DFT results

formula	symmetry	case	measured	method	result
InB4Sb5	R3m	-	-	PBEsol	theoretical density 6.119 g/cm^3; mean NN distance 2.330 Å; lattice parameter a 3.636 Å; c-axis lattice parameter 54.51 Å; mean distance between the boron site and the 4 closest atoms 2.249 Å
LaNO<sub>2</sub>Zr	No. 51	-	-	r2SCAN	theoretical density 6.349 g/cm^3; mean NN distance 2.157 Å; lattice parameter a 5.995 Å; lattice parameter b 3.989 Å; c-axis lattice parameter 6.041 Å; mean distance between the zirconium site and the 6 closest atoms 2.106 Å
AgCo<sub>2</sub>Ni	No. 25	-	-	PBE	theoretical density 9.279 g/cm^3; mean NN distance 2.514 Å; lattice parameter a 2.616 Å; lattice parameter b 4.270 Å; c-axis lattice parameter 4.557 Å; mean distance between the silver site and the 12 closest atoms 2.642 Å
HfNbO4	P21/c	-	-	PBEsol	theoretical density 7.719 g/cm^3; mean NN distance 2.038 Å; lattice parameter a 5.712 Å; lattice parameter b 4.797 Å; c-axis lattice parameter 5.770 Å; lattice angle β of the conventional cell 114.1 °
trigonal Re4SSeTe6	P3m1, No. 156	-	-	rev-vdW-DF2	theoretical density 9.402 g/cm^3; mean NN distance 2.628 Å; lattice parameter a 3.549 Å; c-axis lattice parameter 26.25 Å; mean distance between the rhenium site and the 6 closest atoms 2.647 Å
cubic antiperovskite Ca3GeO	Pm-3m	-	a = 4.728 Å (diffraction)	PBEsol	theoretical density 3.382 g/cm^3; mean NN distance 2.534 Å; lattice parameter a 4.681 Å; mean distance between the germanium site and the 12 closest atoms 3.310 Å
GaN<sub>4</sub>Ti<sub>3</sub>	No. 221	-	-	PBE	theoretical density 5.725 g/cm^3; mean NN distance 2.137 Å; lattice parameter a 4.275 Å; mean distance between the gallium site and the 6 closest atoms 2.137 Å
pyrite-type NiS<sub>2</sub>	No. 205	-1% (001) biaxial strain	unstrained NiS2 (pyrite type, Pa-3): density = 4.437 g/cm³ (X-ray density)	PBEsol	theoretical density 4.888 g/cm^3; mean NN distance 2.152 Å; shortest Ni–neighbor distance in the first coordination shell 2.295 Å; distance from Ni to its farthest first-shell neighbor 2.348 Å; strain perpendicular to the (001) plane 1.227 %
Ga<sub>2</sub>S<sub>2</sub>Te	No. 139	-	-	r2SCAN	theoretical density 5.566 g/cm^3; mean NN distance 2.680 Å; lattice parameter a 4.608 Å; c-axis lattice parameter 9.307 Å; mean distance between the gallium site and the 5 closest atoms 2.536 Å
O<sub>8</sub>ScSi<sub>2</sub>Ta	No. 82	-	-	PBE	theoretical density 5.887 g/cm^3; mean NN distance 1.739 Å; lattice parameter a 4.702 Å; c-axis lattice parameter 10.46 Å; mean distance between the scandium site and the 8 closest atoms 2.223 Å
CN<sub>4</sub>Ta<sub>2</sub>V<sub>3</sub>	No. 156	-	-	PBE	theoretical density 9.938 g/cm^3; mean NN distance 2.118 Å; lattice parameter a 2.862 Å; c-axis lattice parameter 13.73 Å; mean distance between the vanadium site and the 6 closest atoms 2.106 Å
GaLaSe<sub>3</sub>	No. 161	-	-	PBE	theoretical density 4.551 g/cm^3; mean NN distance 2.482 Å; lattice parameter a 7.131 Å; c-axis lattice parameter 22.15 Å; minimum distance from Ga to any other atom 2.348 Å
Cu<sub>2</sub>LaLuO<sub>4</sub>	No. 12	-	-	PBE	theoretical density 6.376 g/cm^3; mean NN distance 1.951 Å; lattice parameter a 11.60 Å; lattice parameter b 3.630 Å; c-axis lattice parameter 6.346 Å; lattice angle β of the conventional cell 100.1 °
AgCl<sub>6</sub>InK<sub>2</sub>	No. 225	-	-	PBE	theoretical density 2.951 g/cm^3; mean NN distance 2.797 Å; lattice parameter a 10.49 Å; mean distance between the indium site and the 6 closest atoms 2.550 Å
AlNi<sub>2</sub>Si	No. 123	-	-	PBE	theoretical density 6.194 g/cm^3; mean NN distance 2.468 Å; lattice parameter a 3.975 Å; c-axis lattice parameter 2.926 Å; mean distance between the silicon site and the 8 closest atoms 2.468 Å
In3AlGa2P3As3	P31c	-	-	PBE	theoretical density 4.585 g/cm^3; mean NN distance 2.503 Å; lattice parameter a 7.126 Å; c-axis lattice parameter 13.65 Å
HgLa<sub>2</sub>O<sub>6</sub>Sn	No. 123	-	-	PBEsol	theoretical density 7.864 g/cm^3; mean NN distance 2.199 Å; lattice parameter a 4.142 Å; c-axis lattice parameter 8.532 Å; mean distance between the mercury site and the 6 closest atoms 2.145 Å
hexagonal TeZn	No. 186	-	a = 4.31, c = 7.09 Å (hexagonal high-temperature form, high-temperature form, above 430 C); TeZn (F-43m): density = 5.6 g/cm³	PBEsol	theoretical density 5.761 g/cm^3; mean NN distance 2.623 Å; lattice parameter a 4.273 Å; c-axis lattice parameter 7.035 Å; mean distance between the tellurium site and the 4 closest atoms 2.624 Å
CdS<sub>4</sub>Sc<sub>2</sub>	No. 39	-	-	LDA	theoretical density 3.203 g/cm^3; mean NN distance 2.406 Å; lattice parameter a 7.733 Å; lattice parameter b 7.998 Å; c-axis lattice parameter 11.09 Å
ClMg<sub>2</sub>Sb	No. 160	-	-	PBEsol	theoretical density 3.380 g/cm^3; mean NN distance 2.630 Å; lattice parameter a 4.768 Å; c-axis lattice parameter 15.40 Å; mean distance between the antimony site and the 4 closest atoms 2.792 Å
As<sub>3</sub>Ga<sub>7</sub>Sb<sub>4</sub>	No. 160	-	-	PBE	theoretical density 5.199 g/cm^3; mean NN distance 2.563 Å; lattice parameter a 4.264 Å; c-axis lattice parameter 73.03 Å; mean distance between the antimony site and the 4 closest atoms 2.654 Å
AsCa<sub>3</sub>Sb	No. 221	-1.2% axial strain in the [110] direction	-	PBEsol	theoretical density 3.315 g/cm^3; mean NN distance 2.923 Å; shortest Sb–neighbor distance in the first coordination shell 3.789 Å; distance from Sb to its farthest first-shell neighbor 3.860 Å; mean strain normal to the load axis 0.342 %
ordered In<sub>0.75</sub>Al<sub>0.25</sub>P<sub>0.75</sub>Sb<sub>0.25</sub>	No. 38	-	-	PBE	theoretical density 4.468 g/cm^3; mean NN distance 2.518 Å; lattice parameter a 4.266 Å; lattice parameter b 8.477 Å; c-axis lattice parameter 12.05 Å; mean distance between the indium site and the 4 closest atoms 2.635 Å
AgAu<sub>2</sub>InSn<sub>4</sub>	No. 10	-	-	r2SCAN	theoretical density 9.259 g/cm^3; mean NN distance 2.833 Å; lattice parameter a 5.625 Å; lattice parameter b 4.410 Å; c-axis lattice parameter 7.896 Å; lattice angle β of the conventional cell 92.07 °
Cl<sub>6</sub>Cs<sub>2</sub>LaNa	No. 123	P4/mmm site ordering, fraction of unlike pairs = 33%	Cl6Cs2LaNa (elpasolite, Fm-3m): density = 3.26 g/cm³ (single crystal, Ce-doped)	r2SCAN	theoretical density 3.058 g/cm^3; mean NN distance 2.906 Å
Sn3CSi	R3m	-	-	PBE	theoretical density 5.486 g/cm^3; mean NN distance 2.343 Å; lattice parameter a 3.742 Å; c-axis lattice parameter 59.32 Å; mean distance between the carbon site and the 4 closest atoms 2.221 Å
Co<sub>2</sub>Mn<sub>3</sub>Ni	No. 65	-	-	PBEsol	theoretical density 8.300 g/cm^3; mean NN distance 2.444 Å; lattice parameter a 3.997 Å; lattice parameter b 11.98 Å; c-axis lattice parameter 2.852 Å; mean distance between the manganese site and the 14 closest atoms 2.617 Å
MgS<sub>3</sub>Sn	No. 1	-	-	r2SCAN	theoretical density 3.588 g/cm^3; mean NN distance 2.496 Å; lattice parameter a 3.705 Å; lattice parameter b 6.313 Å; c-axis lattice parameter 9.675 Å; mean distance between the tin site and the 6 closest atoms 2.592 Å
HgMg<sub>2</sub>S<sub>3</sub>	No. 156	-	-	PBEsol	theoretical density 4.056 g/cm^3; mean NN distance 2.470 Å; lattice parameter a 4.061 Å; c-axis lattice parameter 19.80 Å; mean distance between the magnesium site and the 4 closest atoms 2.461 Å
β-BFe	No. 62	-	density = 6.706 g/cm³ (X-ray), a = 5.493 Å (polycrystal, XRD, on the paper's own axes)	PBEsol	theoretical density 7.087 g/cm^3; mean NN distance 1.958 Å; lattice parameter a 5.350 Å; lattice parameter b 2.942 Å; c-axis lattice parameter 3.969 Å; mean distance between the iron site and the 7 closest atoms 2.128 Å
ordered Ga<sub>0.5</sub>Al<sub>1.5</sub>O<sub>3</sub>	No. 155	R32 site ordering, fraction of unlike pairs = 38%	-	PBE	theoretical density 4.523 g/cm^3; mean NN distance 1.882 Å; lattice parameter a 4.867 Å; c-axis lattice parameter 26.48 Å
pyrochlore Bi<sub>2</sub>O<sub>7</sub>Ru<sub>2</sub>	-	+0.5% (001) biaxial strain	-	LDA	theoretical density 9.171 g/cm^3; mean NN distance 2.034 Å; shortest Bi–neighbor distance in the first coordination shell 2.208 Å; distance from Bi to its farthest first-shell neighbor 2.208 Å